Ir₂Mo₃O₁₂ (space group #167) / r2SCAN+U / net magnetic moment 0.00 μB/atom
NaBiSe2 (space group R-3m) / G0W0 with spin-orbit coupling / calculated band gap 1.29 eV
K3Cu3W2S7 (space group P21) / r2SCAN meta-GGA / bulk modulus 20 GPa
SiTe₄O₄F₂₀ (101) (space group #82) / r2SCAN+rVV10 / surface energy 0.08 J/m2
La₆Ni₂Bi (010) (space group #71), NM calculation / r2SCAN meta-GGA / work function 2.73 eV
TeS2 (space group P-3m1) / HSE06 hybrid DFT / calculated band gap 0.61 eV
Cr₂Zr₂TiO₁₂ (space group #60) / r2SCAN meta-GGA / shear modulus 24 GPa / Young's modulus 59 GPa
BaCuGa (space group I41md) / r2SCAN meta-GGA / density 5.64 g/cm³ / energy above competing phases 111 meV/atom / cohesive energy 3.15 eV/atom / states at Fermi level 0.54 per eV per atom
Nb₇VO₂₀ (space group #71), NM calculation / r2SCAN meta-GGA / formation energy -2.83 eV/atom
Na₈Al₆Si₆O₂₅ (space group #195) / r2SCAN meta-GGA / bulk modulus 39 GPa
wurtzite manganese monoxide (space group #186) / r2SCAN meta-GGA / volume 12.8 Å³/atom; vs measured: volume = 13.26 Å³/atom (diffraction)
iron gallium telluride (space group #194) / r2SCAN meta-GGA / density 6.63 g/cm³ / energy above competing phases 90 meV/atom / cohesive energy 3.67 eV/atom / states at Fermi level 0.61 per eV per atom